We ran PET-OMat-S+D3(BJ) (machine-learned potential) on ordered GaTe0.75Se0.25 (Pm, No. 6) and found that its lowest optical phonon at the zone centre (negative if imaginary) is 42.65 cm⁻¹.
When Cu3Au-type Cu3Pt is calculated with r²SCAN+rVV10, the density of states within about 0.2 eV of the Fermi level is 0.450 states/eV per atom and the mean Fermi velocity is 5.941 10⁵ m/s.
We ran DFT (LDA) on TaMo2N (C2/m) (remark: doubtful: it includes the strain energy of another functional's geometry) and found that its formation energy is -0.6 eV per atom.
We ran DFT-r2SCAN on ThCr2Si2-type Co2SrSi2 ((001) biaxial strain, ε = -1%) (remark: without LO-TO splitting) and found that its highest zone-center phonon frequency is 412 cm⁻¹.
When Sn2Pd2Sr (C2/m, No. 12) is calculated with DFT-r2SCAN, the density of states within about 0.2 eV of the Fermi level is 0.430 states/eV per atom, the Drude plasma energy (mean over directions) is 4.937 eV and the resistivity times mean free path, ρλ (mean over directions) is 15.78 10⁻¹⁶ Ω m².
In the lab, unstrained NbKO3 (Amm2) shows an electronic permittivity of 4.5 (single crystal, at 1060 nm, square of refractive index at 1.06 um) and a refractive index of 2.2 (single crystal, at 633 nm). In the lab, unstrained NbKO3 (orthorhombic, Amm2) shows a size of the birefringence of 0.1789 (single crystal, at 532 nm). When rhombohedral NbKO3 ((0001) biaxial strain, ε = +1%) is calculated with DFT-PBEsol, the lowest optical phonon at the zone centre (negative if imaginary) is 167.3 cm⁻¹, the mean electronic relative permittivity is 5.423, the long-wavelength refractive index (mean over directions) is 2.329 and the birefringence (extraordinary less ordinary index) is -0.115.
When PdSrP (P63/mmc, No. 194) is calculated with MS-B86bl, the volume is 22 Å³ per atom.
When ZnN6 (P21/c) (-0.75% uniaxial strain along [010]) is calculated with PET-OMAD-S+D3(BJ) (machine-learned potential) (remark: without LO-TO splitting), the highest zone-center phonon frequency is 2282 cm⁻¹.
We ran DFT-r2SCAN on Ga4NP2As (I-42m, No. 121) and found that its computed band gap is 1.1 eV.
As measured, PdK2Cl4 (P4/mmm) has an optical gap of 1.83 eV (single crystal, 8 K, optical absorption). When PdK2Cl4 (P4/mmm, No. 123) is calculated with DFT-r2SCAN, the computed band gap is 1.7 eV.
When MnSr2TeO6 (I4/m, No. 87) is calculated with DFT-r2SCAN (remark: not the ground state), the volume is 13 Å³ per atom.
When PbIrHfLi (F-43m, No. 216) is calculated with PET-OMat-S (machine-learned potential), the shear modulus (Hill average) is 58.02 GPa, the Young's modulus (Hill average) is 151.8 GPa, the elastic constant C11 is 180.1 GPa, the elastic constant C12 is 108.0 GPa, the elastic constant C44 is 79.84 GPa and the Poisson's ratio (Hill average) is 0.308.
When BaAl2Se4 (I4/m) is calculated with MACE-MPA-0 (machine-learned potential), the bulk modulus is 22 GPa.
When AlMoNbTi (P4mm, No. 99) (+5.4% [001]/[110] shear strain) is calculated with DFT-PBEsol (remark: without LO-TO splitting), the highest zone-center phonon frequency is 327 cm⁻¹.
When AgHfSi (P-6m2, No. 187) is calculated with DFT-PBEsol (remark: doubtful), the Drude plasma energy (in the basal plane) is 2.557 eV.
We ran DFT-PBEsol on RbNaMg2Sb2 (P4mm) and found that its bulk modulus is 19 GPa.
We ran PET-MAD-S 1.6 (machine-learned potential) on HfMoTi2N4 (Pmmm) (remark: without LO-TO splitting) and found that its highest zone-center phonon frequency is 614 cm⁻¹.
We ran DFT-PBEsol on HfZr3C2N2 (Cmmm) and found that its volume is 12 Å³ per atom.
When BaCdOSe (P63mc) is calculated with DFT (LDA), the elastic Debye temperature is 224.9 K.
We ran r²SCAN+D3(BJ) on Li2TeI6 (R-3, No. 148) and found that its volume is 35 Å³ per atom.
We ran revPBE0 on half-Heusler PdTiGe ((110) biaxial strain, ε = -0.75%) and found that its computed smallest direct gap is 2.673 eV, its energy relative to the unstrained cell is 1.442 meV/atom and its mean in-plane stress, positive in tension is -1.998 GPa.
When Pb3HgSTe3 (R3m, No. 160) is calculated with r²SCAN+rVV10, the volume is 40 Å³ per atom.
When Sc2ZnGeO6 (R3) is calculated with DFT-HSE06, the lattice constant a is 5.182 Å, the lattice constant c is 13.95 Å, the density is 4.976 g/cm³ and the mean distance to the nearest neighbour is 1.946 Å.
We ran DFT-r2SCAN on BaSrGa4 (P6/mmm) and found that its formation energy is -0.6 eV per atom.